Computed values

## WP [P-6m2]
PBE results
average volume per atom: 14.6 Å3/atom
lab value: WP (Pnma): volume 14.39 Å³/atom (diffraction)

## body-centered cubic Ta
SCAN results
average volume per atom: 17.6 Å3/atom
lab value: volume 18.01 Å³/atom (diffraction)